DFT results

With VASP (PBE), we obtain for (111)-oriented silicon with a mixed monolayer (⅓ SH, ⅔ F) under an applied strain of +1% a grafting energy of -0.696 eV per site, an ionization potential of 5.78 eV and an electron affinity (EA) of 5.27 eV.
With r²SCAN, we obtain for SiC: 4H-SiC with 3 O added, structure 4e7095 an E − E_start of 0.26 eV.
Calculations on LuCuOSe (P4/nmm, #129) with r2SCAN+rVV10 yield a formation energy from the elements of -2.15 eV per atom.
Calculations on Si: silicon with 2 B and 1 F added, and 1 Si removed, in charge state −1, structure 7853f9 with our DFT code (PBEsol) yield an E − E_start of -0.46 eV.
Calculations on the (0001) surface of TlCoS2 (R-3m) (another cut, no spin) with r2SCAN+rVV10 yield a surface energy of 0.64 J/m².
With r²SCAN, we obtain for RbBiRh2O6 (R-3, #148) a magnetic moment of 0.00 μB per atom.
Calculations on 10^20.6 cm⁻³ Nb-doped WS2 from growth at 1100 °C and anion share 0.3 with VASP (PBEsol) yield a log₁₀ of the hole density in cm⁻³ of 20.60, a log10 dopant solubility [cm^-3] of 20.65 and a supersaturation expressed as a chemical potential difference of -0.0339 eV.
Calculations on three-coordinate oxygen vacancy neighboring titanium and yttrium in HfO2 at a relative chemical potential Δμ(O) of −4.15 eV with VASP (PBEsol, Makov-Payne) yield an energy depth of the first captured electron of 1.25 eV, a defect relaxation energy for the first captured electron of 0.951 eV and a binding energy of 1.34 eV.
With HSE, we obtain for PbCu2GeS4 (P3121) a calculated direct band gap of 2.41 eV. Experimentally, PbCu2GeS4 (P31) has a smallest direct gap of 1.78 eV (powder, diffuse reflectance).
Calculations on diamond (C), doped with 10^20.27 cm⁻³ B, grown at 1700 °C with VASP (PBEsol) (remark: an upper limit) yield a log10 of the compensating charge density in e/cm³ of 12.
With r²SCAN, we obtain for YbPtZn (Pnma, #62) a magnetic moment of 0.00 μB per atom.
Calculations on 10^19.75 cm⁻³ Be-doped BAs from growth at 900 °C and anion share 1 with our DFT code (r2SCAN) (remark: in holes, at the solubility limit) yield a base-10 logarithm of the doping limit per cm³ of 19.52.
With HSE, we obtain for SnF3 (R-3, #148) a calculated direct band gap of 4.71 eV.
Calculations on the Y2AlSi2 (011) surface (Immm, #71) with r²SCAN yield an E_vac − EF of 3.44 eV.
With r²SCAN, we obtain for Pr4H (Pm-3m, #221) (remark: 4f moments left out) a magnetic moment of 0.00 μB per atom.
Calculations on the (100) surface of BiZnO2Cl (P4mm) with band alignment in G0W0 (on r2SCAN's bands) yield a quasiparticle ionisation energy (IE) from G_0W_0 of 7.54 eV and a depth of the G0W0 conduction band minimum below the vacuum level at the most stable surface of 3.97 eV.
With r²SCAN, we obtain for HfCu2P2 (P-3m1, #164) a cell volume per atom of 15.2 Å³ per atom.
With HSE06+D3, we obtain for ScOCl (P4/nmm) a calculated direct band gap of 5.82 eV, a ρ_calc of 3.46 g/cm3 and an E_hull (compound itself excluded from the hull) of 95 meV/atom.
With r²SCAN, we obtain for KLa2CuTe4 (P2/m, #10) a calculated energy band gap of 1.40 eV.
With r2SCAN+rVV10, we obtain for Ba2YInSe5 (Cmc2_1, #36) a formation energy from the elements of -1.94 eV per atom.
Calculations on cubic Ca3AsN with r2SCAN+rVV10 yield a ρ_calc of 3.30 g/cm3 and an E_coh per atom of 4.22 eV per atom.
With r2SCAN+rVV10, we obtain for KSn2H (P3m1) a calculated direct band gap of 0.82 eV.
Calculations on the BaNiTeO6 (11-22) surface (P312, #149) with band alignment in G0W0 (on r2SCAN's bands) yield a quasiparticle ionisation energy (IE) from G_0W_0 of 7.23 eV and a depth of the G0W0 conduction band minimum below the vacuum level at the most stable surface of 4.35 eV.
Calculations on Ba2LuTaO6 (Fm-3m, #225) with r²SCAN yield a cell volume per atom of 14.7 Å³ per atom.
Calculations on BiSb3Se6 (Pmc21) with HSE yield a calculated direct band gap of 1.41 eV.
With r²SCAN, we obtain for CaZnOSe (P6_3mc, #186) a ρ_calc of 4.45 g/cm3, an E_hull (compound itself excluded from the hull) of 24 meV/atom and an E_coh per atom of 4.24 eV per atom.
Calculations on Ga3AlSb4 (P-43m, #215) with the study of doping limits (r2SCAN+rVV10, against HSE06's band edges) yield a p-type Fermi-level pinning energy above the valence-band maximum of -0.74 eV and an E_CBM − E_pin for n-type doping of -0.11 eV.
Calculations on the NbC–HfO2–SiO2 heterostructure with 2.5 nm of HfO2, 0.7 nm of SiO2, an oxygen plane hosting 3 N and a contact plane hosting 4 Ga with VASP (PBE) yield a VGS(th) of 0.556 V, a log₁₀ Jg of -8.68 A/cm² and an effective metal work function of 4.77 eV.
Calculations on spinel ZnGa2O4 (Fd-3m, #227) with DD-r2SCANH with spin-orbit coupling yield a calculated energy band gap of 5.64 eV.
Calculations on the NbOs (110) surface (Pm-3m, #221) with GGA-PBE yield a surface energy of 1.88 J/m².
With our DFT code (PBE), we obtain for the TiC/HfO2 (1.8 nm)/SiO2 (0.7 nm) stack with 1 Si in the cap plane, 1 N in the O plane and 4 Hf in the contact plane a VGS(th) of -0.126 V, an effective metal work function of 4.08 eV and a work of separation per unit area of 4.91 J/m².
Calculations on 700 °C-grown ZnTe + 10% CdTe alloy (anion share 0.1, Sb dopant at 10^17.9 atoms/cm³) with VASP (PBEsol with hybrid band edges) yield a supersaturation expressed as a chemical potential difference of -0.0971 eV.